First-principles data

crystal; symmetry; system; method; remark; result; lab value
tetragonal BSbO₄; I4₁/amd, tetragonal; -; LDA; -; "hole mass (harmonic mean over directions) 1.755 m_e; shear modulus (Hill average) 115.0 GPa; Young's modulus (Hill average) 294.7 GPa; elastic constant C11 437.3 GPa; elastic constant C12 5.07 GPa"; -
tetragonal SnZnO₂; P4mm, tetragonal; at 6 GPa; GLLB-SC; doubtful; hole mass (harmonic mean over directions) 0.510 m_e; -
kyanite (Al₂SiO₅); P1̄, triclinic; at 3 GPa; r²SCAN; -; hole mass (harmonic mean over directions) 2.333 m_e; -
monoclinic Mo₄SSeTe₆; Pm, monoclinic; -; r²SCAN+D3(BJ); -; hole mass (harmonic mean over directions) 1.351 m_e; -
monoclinic Y₂ScInN₄; Cm, monoclinic; -; LDA; -; hole mass (harmonic mean over directions) 0.538 m_e; -
Pb2STe; Pm; -; GLLB-SC; -; hole mass (harmonic mean over directions) 0.197 m_e; -
rhombohedral GaB₄N₅; R3m, rhombohedral; -; GGA-PBEsol; -; hole mass (harmonic mean over directions) 0.898 m_e; -
orthorhombic ordered Sn₀.₅Si₀.₅O₂; Cmmm, orthorhombic; +6.75% shear strain between [001] and [010]; GGA-PBEsol; -; "hole mass (harmonic mean over directions) 1.327 m_e; energy relative to the unstrained cell 11.49 meV/atom; shear stress 5.444 GPa"; -
tetragonal Ge₂SiN₄; I4̄2d, tetragonal; -; optB86b-vdW; doubtful; hole mass (harmonic mean over directions) 1.520 m_e; -
trigonal MgCd₃Zn₂S₆; P3m1, trigonal; +2% biaxial strain in the (0001) plane, other dimensions held; GGA-PBE; -; "hole mass (harmonic mean over directions) 0.424 m_e; energy relative to the unstrained cell 6.597 meV/atom; mean in-plane stress, positive in tension 2.402 GPa"; -
orthorhombic lead(II) chloride; -; +4.5% biaxial strain in the (001) plane; GGA-PBE; -; hole mass (harmonic mean over directions) 2.664 m_e; -
orthorhombic ordered Sn₀.₂₅Si₀.₇₅C; Amm2, orthorhombic; -1.6% uniaxial strain along [100]; GGA-PBE; -; hole mass (harmonic mean over directions) 0.469 m_e; -
alpha-tellurium dioxide; P4₁2₁2, tetragonal; -3.6% uniaxial strain along [110]; GGA-PBEsol; doubtful; hole mass (harmonic mean over directions) 1.698 m_e; -
Mg5S2Se2Te; Imm2; -; LDA; doubtful; hole mass (harmonic mean over directions) 0.531 m_e; -
Na2BiSbO4; P1; -; RPBE+D3; -; hole mass (harmonic mean over directions) 1.230 m_e; -
monoclinic Cs₂AlGaS₄; C2, monoclinic; -1.2% biaxial strain in the (001) plane; r²SCAN; -; "hole mass (harmonic mean over directions) 2.031 m_e; energy relative to the unstrained cell 1.088 meV/atom; mean in-plane stress, positive in tension -0.395 GPa"; -
monoclinic Sn₂GeSiN₄; Cm, monoclinic; -; vdW-DF; -; hole mass (harmonic mean over directions) 0.617 m_e; -
monoclinic Cd₆S₂SeTe₃; Cm, monoclinic; +2% biaxial strain in the (001) plane; LDA; -; "hole mass (harmonic mean over directions) 0.167 m_e; energy relative to the unstrained cell 4.232 meV/atom; mean in-plane stress, positive in tension 1.233 GPa"; -
Cs2CdSe2O6; R-3m; +1.5% biaxial strain in the (10-10) plane, other dimensions held; LDA; doubtful; hole mass (harmonic mean over directions) 2.042 m_e; -
alpha-cesium lead bromide; -; -1.2% uniaxial strain along [110]; rSCAN; -; hole mass (harmonic mean over directions) 0.194 m_e; unstrained CsPbBr3 (Pnma): hole mass 0.24 m_e (single crystal, angle-resolved photoelectron spectroscopy)
K3S2O; P3; -1.6% biaxial strain in the (0001) plane; GGA-PBE; -; "hole mass (harmonic mean over directions) 3.661 m_e; energy relative to the unstrained cell 1.896 meV/atom; mean in-plane stress, positive in tension -0.639 GPa"; -
monoclinic ordered Ge₀.₁₈₇₅Si₀.₈₁₂₅; Cm, monoclinic; -1.6% biaxial strain in the (001) plane; GGA-PBE; -; "hole mass (harmonic mean over directions) 0.198 m_e; energy relative to the unstrained cell 6.113 meV/atom; mean in-plane stress, positive in tension -2.945 GPa"; -
tetragonal PZT 50/50; P4/mmm, tetragonal; -; GGA-PBEsol; -; hole mass (harmonic mean over directions) 0.424 m_e; -
monoclinic MgCd₂Zn₃O₆; Cm, monoclinic; -; LDA; -; hole mass (harmonic mean over directions) 0.316 m_e; -
orthorhombic Sr₂HfTiO₆; Amm2, orthorhombic; +1.5% shear strain between [001] and [100]; r²SCAN; doubtful; hole mass (harmonic mean over directions) 1.355 m_e; -
In₆TeS₅; -; nanosheet, -1.5% uniaxial strain along a shortest lattice vector; GGA-PBEsol; doubtful; hole mass (harmonic mean over directions) 3.253 m_e; -
monoclinic SnPtS₂Se₂; Pm, monoclinic; -; LAK; -; hole mass (harmonic mean over directions) 0.382 m_e; -
cubic Li₃SrInTe₄; P4̄3m, cubic; -; GGA-PBE; -; "hole mass (harmonic mean over directions) 1.030 m_e; shear modulus (Hill average) 8.05 GPa; Young's modulus (Hill average) 21.96 GPa; elastic constant C11 39.96 GPa; elastic constant C12 20.17 GPa"; -
orthorhombic hafnium silicate; Cmmm, orthorhombic; -; LDA; -; "hole mass (harmonic mean over directions) 1.608 m_e; shear modulus (Hill average) 141.7 GPa; Young's modulus (Hill average) 362.2 GPa"; HfSiO4 (I41/amd): Young's modulus 297 GPa (powder, nanoindentation)
trigonal ordered Cd₀.₈₇₅Zn₀.₁₂₅S; P3m1, trigonal; +1.6% biaxial strain in the (11-20) plane, other dimensions held; GGA-PBEsol; -; "hole mass (harmonic mean over directions) 0.331 m_e; mean in-plane stress, positive in tension 2.143 GPa"; -
tetragonal Pb₂ZrSnO₆; P4/mmm, tetragonal; -; GGA-PBE; -; hole mass (harmonic mean over directions) 1.665 m_e; -
rhombohedral ordered Cd₀.₅Zn₀.₅S; R3m, rhombohedral; +2.25% shear strain between [11-20] and [1-100]; GGA-PBE; -; "hole mass (harmonic mean over directions) 0.370 m_e; energy relative to the unstrained cell 0.928 meV/atom; shear stress 0.576 GPa"; -